PBEsol run on NbVAl₂ in I4/mmm finished: mean atomic volume = 15.2 Å^3/atom
HISS run on IrN2 in P21/c finished: mean atomic volume = 8.9 Å^3/atom
r2SCAN run on KGaGe in P6₃/mmc finished: mean atomic volume = 27.9 Å^3/atom
r2SCAN run on ScNb₃Zr₂ in P6̄2m finished: mean atomic volume = 20.7 Å^3/atom
HSE06 run on Cd₃PBrI₂ in Pm finished: mean atomic volume = 36.2 Å^3/atom
r2SCAN run on cubic sodium antimonide, (001)-plane biaxial strain: +0.75% finished: mean atomic volume = 25.8 Å^3/atom [experimental value: unstrained Na3Sb (P63/mmc): volume 29.48 Å³/atom (diffraction)]
HISS run on wurtzite beryllium oxide in P6₃mc finished: mean atomic volume = 6.8 Å^3/atom [experimental value: volume 6.90 Å³/atom (diffraction)]
r2SCAN run on LuRh2PtB in P4/mmm finished: mean atomic volume = 14.6 Å^3/atom
WC run on TaW₄Ru in P3̄m1 finished: mean atomic volume = 15.8 Å^3/atom
PBEsol run on SrAuZnSi₂ in I4̄m2 finished: mean atomic volume = 18.8 Å^3/atom
r²SCAN+SOC run on ordered In₀.₅GaAl₀.₅NSb in Pm finished: mean atomic volume = 20.1 Å^3/atom
LAK run on Al5PSb4 in I-4 finished: mean atomic volume = 28.4 Å^3/atom